Simulation summary

[GFN1-xTB (tight binding)] BN (P-6m2), at 1.5 GPa (remark: without LO-TO splitting): top optical phonon = 1263 cm-1; vs measured: BN (hexagonal layered (h-BN), P63/mmc) at ambient pressure: highest zone-centre phonon 1365 cm⁻¹ (powder, Raman spectroscopy)
[DFT (r2SCAN)] Ta₂GeSi₃ (Amm2) (remark: doubtful: it includes the strain energy of another functional's geometry): energy of formation = -0.30 eV/atom
[DFT-PBEsol] Au₂PbPSb (Amm2): volume = 25.2 Å³/atom
[Tersoff (force field)] GeSi₃ (P3m1), -1.2% biaxial strain in the (0001) plane: lowest optical phonon at the zone centre (negative if imaginary) = 147.1 cm⁻¹
[PET-OMat-S (machine-learned potential)] WTiN2 (P3m1): energy of formation = -0.96 eV/atom
[DFT-PBE] cuprite dicopper oxide, -1.2% biaxial strain in the (111) plane (remark: without LO-TO splitting): top optical phonon = 617 cm-1; vs measured: unstrained Cu2O (Pn-3m): highest zone-centre phonon 79 meV, or 637 cm⁻¹ (Γ4- (Γ15-) mode)
[DFT (LDA)] YNbO₄ (yttrium orthoniobate) (P4̄m2): volume = 11.0 Å³/atom; vs measured: YNbO4 (C2/c): volume 12.36 Å³/atom (diffraction)
[WC] Au₂AgSn (P6̄m2): density of states within about 0.2 eV of the Fermi level = 0.509 states/eV per atom, mean Fermi velocity = 7.553 10⁵ m/s
[WC] HfNbC₂ (R3̄m): density of states within about 0.2 eV of the Fermi level = 0.320 states/eV per atom, mean Fermi velocity = 6.330 10⁵ m/s
[WC] Bi₂FeAlO₆ (C2/m) (remark: doubtful): net moment = 0.25 μB/atom
[DFT (r2SCAN)] MnP-type FeP (Pnma): volume = 11.3 Å³/atom; vs measured: volume 11.80 Å³/atom (diffraction)
[HSE06@PBE] MoSeS (P-6m2), -0.75% biaxial strain in the (0001) plane: calculated band gap = 0.88 eV; vs measured: MoSeS (P3m1): optical gap 1.68 eV (film, 1 layer, photoluminescence)